Simulation summary

compound; symmetry; functional; remark; result; experiment
Sc3CrO6; R-3; rVV10; without LO-TO splitting; top optical phonon 664 cm⁻¹; -
BiAgP2Se6; R-3; optB86b-vdW; -; volume 25 Å³ per atom; volume 25.30 Å³/atom (293 K, diffraction)